According to r²SCAN, Na2Ta2O3S3 [R3] has a hole eff. mass (directional harmonic avg.) of 0.767 m_0.
According to LAK, Ca2ZrSnO6 [Amm2] (remark: doubtful) has a hole eff. mass (directional harmonic avg.) of 1.661 m_0.
According to GGA-PBEsol, MgCd3ZnTe5 [Cm] (+1% biaxial strain in the (001) plane) has a hole eff. mass (directional harmonic avg.) of 0.204 m_0, an elastic strain energy of 0.974 meV atom⁻¹ and an avg. in-plane stress (+ = tension) of 0.530 GPa.
At the r²SCAN level, Ca1 O6 Sn2 Sr1 [Fm-3m] (under 2.5 GPa pressure) (remark: doubtful) shows a hole eff. mass (directional harmonic avg.) of 1.022 m_0.
When MgO (Fm-3m) is measured, the shear modulus is 130 GPa (periclase, 298 K), the Young's modulus is 294.7 GPa (ceramic, 298 K, density 3.506 g/cm3), the C11 is 289.2 GPa (rock-salt, single crystal, 293 K) and the C12 is 95.1 GPa (rock salt, single crystal, 300 K, Brillouin light scattering with XRD). At the GGA-PBE level, MgO [Fm-3m] shows a hole eff. mass (directional harmonic avg.) of 0.853 m_0, a G_Hill of 120.0 GPa, a modulus of elasticity (Hill average) of 285.1 GPa, a C11 of 275.1 GPa and a C12 of 91.09 GPa.
According to WC, InGaP2 [P-4m2] (on the lattice of InAlP2) has a hole eff. mass (directional harmonic avg.) of 0.158 m_0.
At the WC level, Ge3 O8 Zr1 [C222] (lattice parameters set to ZrTi3O8 values) shows a hole eff. mass (directional harmonic avg.) of 3.558 m_0.
At the GGA-PBEsol level, In1 O4 Sc1 Zn1 [R3m] (biaxially strained by +0.8% in the (11-20) plane) shows a hole eff. mass (directional harmonic avg.) of 1.844 m_0, an elastic strain energy of 0.964 meV atom⁻¹ and an avg. in-plane stress (+ = tension) of 1.674 GPa.
At the LDA level, Hf1 O6 Pb2 Ti1 [P4mm] shows a hole eff. mass (directional harmonic avg.) of 0.521 m_0.
At the GGA-PBEsol level, Hf1 O6 Pb1 Sr2 [Fm-3m] (remark: doubtful) shows a hole eff. mass (directional harmonic avg.) of 1.212 m_0.
At the GGA-PBEsol level, K4SnS4 [P-43m] (remark: doubtful) shows a hole eff. mass (directional harmonic avg.) of 5.834 m_0.
At the GGA-PBE level, GeSc2SeTe3 [Imm2] (+1.5% biaxial strain in the (100) plane) shows a hole eff. mass (directional harmonic avg.) of 0.343 m_0, an elastic strain energy of 3.972 meV atom⁻¹ and an avg. in-plane stress (+ = tension) of 1.442 GPa.